DFT results

r²SCAN+rVV10 run on BiOCl (No. 130) finished: mean atomic volume = 21 Å3/atom [experiment: BiOCl (P4/nmm): volume = 18.49 Å³/atom (293 K, diffraction)]
optB86b-vdW run on PdPb3Bi2 (No. 123) finished: ρ_calc = 11.46 g/cm³, decomposition energy ΔE_d (compound minus competing phases) = 27 meV/atom, D(E_F) = 0.44 per eV per atom
r²SCAN run on Ti3GeO8 (C222) finished: phonon thermal conductivity κ_ph in the direction where it is highest, from the Boltzmann equation with r2SCAN at 300 K = 12.90 W/mK, lattice thermal conductivity enhancement on isotopic purification at 300 K (r2SCAN) = 0.6 %
Ziman's formula (on r²SCAN's electron-phonon coupling, with PBEsol's spin-orbit correction) run on Mg2PtCu (No. 225), spin-orbit: if heavy finished: (1/ρ)(dρ/dT) of the phonon-limited resistivity at 300 K in r2SCAN with any SOC correction = 0.350 % per K
Boltzmann equation in PET-OMat, on a structure that the potential relaxed and DFT didn't run on Y3CuO6 (No. 2), temperature: 300 finished: κ_C/(κ_P + κ_C) at 300 K (phonon BTE, ML potential) = 7.35 %, four-phonon scattering rate normalized to the total rate for heat-carrying phonons at 300 K (BTE with MLP force constants) = 5.5 %, cutoff MFP giving half of the total lattice thermal conductivity at 300 K by the BTE with a machine-learned force field = 44.6 nm, 300 K lattice thermal conductivity (LTC) along a from the Peierls–Boltzmann equation using a machine-learned potential = 6.24 W/mK, lattice contribution to the thermal conductivity along b at 300 K (Boltzmann transport, ML interatomic potential) = 5.66 W/mK, κ_L,c(300 K) from MLIP + phonon BTE = 5.24 W/mK
r²SCAN+U run on PtWO4 (No. 2) finished: ρ_calc = 9.53 g/cm³
HSE06 run on Ag3NSeO3 (No. 161) finished: computed band gap = 2.0 eV
r²SCAN run on MnSi3P5 (P1) finished: electronic part of the relative permittivity (ε_el) = 16.96, frequency of the lowest-lying optical mode = 208 cm-1, maximum phonon frequency ω_max at Γ (with NAC) = 528 cm-1, maximum principal refractive index n_max = 4.24, mean Born effective charge Z* of manganese = -7.38 e
r²SCAN run on V2Al2C (No. 166) finished: bulk modulus B = 159 GPa
r²SCAN+D4 run on BiScTe3 (No. 15) finished: mean atomic volume = 34 Å3/atom
r²SCAN run on Fe2BeAs2 (P21/m), (001) surface finished: specific surface energy = 0.7 J/m2
Boltzmann equation in r²SCAN+U run on AgCuO2 (I41/a), temperature: 300 finished: r2SCAN+U BTE lattice thermal conductivity κ_lat at 300 K, averaged over x, y and z = 4.13 W/mK, lattice thermal conductivity along the least conductive direction at 300 K (BTE, r2SCAN+U) = 3.91 W/mK, lattice thermal conductivity anisotropy κ_max/κ_min at 300 K (r2SCAN+U, BTE) = 1.17, mean relative phonon linewidth at 300 K (BTE, r2SCAN+U) = 1.55 %, relative contribution of phonon coherences to the lattice thermal conductivity at 300 K (BTE, r2SCAN+U) = 8.00 %